DFT results

hybrid DFT (HSE06) predicts that Nb4VGe (#38) (remark: doubtful: the cell and its end members may not have kept one structure) has an energy of mixing from V5Ge and Nb5Ge in the Cmmm structure of 27.82 meV/atom.

DFT (PBEsol) predicts that RbKSeS (#156) (remark: without LO-TO splitting) has a top optical phonon of 351 cm-1.

rMS-RPBEl predicts that VAlO2 (R-3m) (remark: doubtful: the cells may be in different spin or electronic states, so their differences needn't come from the stated change) has a volume of 10.6 Å³/atom.

WC predicts that Zr3N2 (#167) has a density of states within about 0.2 eV of the Fermi level of 0.442 states/eV per atom.

HISS gives dicobalt nitride (Co2N) (#58) (shear strain of +5.4% between the [010] and [100] directions) (remark: doubtful: it relaxed to a cell whose proportions differ from the given one's by over 8%) a lowest optical phonon at the zone centre (negative if imaginary) of -922.4 cm⁻¹.

MACE-MPA-0 (machine-learned potential) gives Sr2TlIO6 (#146) a bulk modulus of 70 GPa.

DFT (PBEsol) gives BaNi2Ga2 (#12) (remark: without LO-TO splitting) a top optical phonon of 271 cm-1.

SevenNet-0 (machine-learned potential) predicts that Cd6Te3S2Se (#8) has an energy of formation of -0.55 eV/atom.

vdW-DF-C09 predicts that Hg5SSe4 (I4/mmm) has an energy of formation of -0.35 eV/atom.

PET-MAD-S 1.6+D3(BJ) (machine-learned potential) predicts that Cd3Hg3Se2Te4 (#21) has a volume of 32.7 Å³/atom.

DFT (PBEsol) gives InYAl (P63/mmc) a lowest optical phonon at the zone centre (negative if imaginary) of 53.91 cm⁻¹.

DFT (r2SCAN) predicts that MgZrZn (#129) (+2.4% biaxial strain parallel to (001)) (remark: doubtful) has an energy relative to the unstrained cell of 5.952 meV/atom.

DFT (PBEsol) predicts that Ga2TeSe (#166) (remark: without LO-TO splitting) has a top optical phonon of 165 cm-1.

MACE-MPA-0 (machine-learned potential) predicts that barium silicide (BaSi2) (#191) (+0.5% uniaxial strain parallel to [11-20]) (remark: without LO-TO splitting) has a top optical phonon of 304 cm-1. Measurements on BaSi2 (orthorhombic, Pnma) find a highest zone-centre phonon of 486 cm⁻¹ (film, Raman microscopy).

DFT (PBEsol) gives Hf2V3Cr (#166) a density of states within about 0.2 eV of the Fermi level of 1.486 states/eV per atom, a shear modulus (Hill average) of 34.12 GPa, a Young's modulus (Hill average) of 95.91 GPa, an elastic constant C11 of 212.0 GPa, an elastic constant C12 of 134.1 GPa and an elastic constant C13 of 150.1 GPa.

DFT (PBEsol) gives In5GaP4Bi2 (#156) a calculated band gap of 0.00 eV.

DFT (PBEsol) gives Cd5HgSTe5 (P3m1) an elastic constant C44 of 11.57 GPa, a Poisson's ratio (Hill average) of 0.358, a longitudinal speed of sound in a polycrystal of 3.160 km/s, a transverse speed of sound in a polycrystal of 1.485 km/s and an elastic Debye temperature of 155.8 K.

DFT (PBEsol) gives Bi2OTe2 (#36) a lowest optical phonon at the zone centre (negative if imaginary) of 27.39 cm⁻¹.

PET-OMat-S+D3(BJ) (machine-learned potential) predicts that alpha-Bi2SeO5 (+0.8% biaxial strain parallel to (100)) has an energy relative to the unstrained cell of 0.711 meV/atom and a mean in-plane stress, positive in tension of 0.881 GPa.

optPBE-vdW predicts that MgHfPtZn (#216) (at 15 GPa) has a volume of 15.7 Å³/atom.

hybrid DFT (HSE06) predicts that LuMoN3 (#63) has a calculated band gap of 1.51 eV.

DFT (r2SCAN) gives GaAlS3 (#161) a lattice constant a of 6.087 Å, a lattice constant c of 16.51 Å, a density of 3.628 g/cm³ and a mean distance to the nearest neighbour of 2.375 Å.

hybrid DFT (HSE06) gives Ga2CO (#115) (remark: doubtful: it includes the strain energy of another functional's geometry) an energy of formation of -0.65 eV/atom.

DFT (PBEsol) gives AcHgO6I (P312) (+1.5% biaxial strain in the (0001) plane) a lowest optical phonon at the zone centre (negative if imaginary) of 21.26 cm⁻¹, a mean electronic relative permittivity of 4.325, a long-wavelength refractive index (mean over directions) of 2.080 and a birefringence (extraordinary less ordinary index) of -0.183.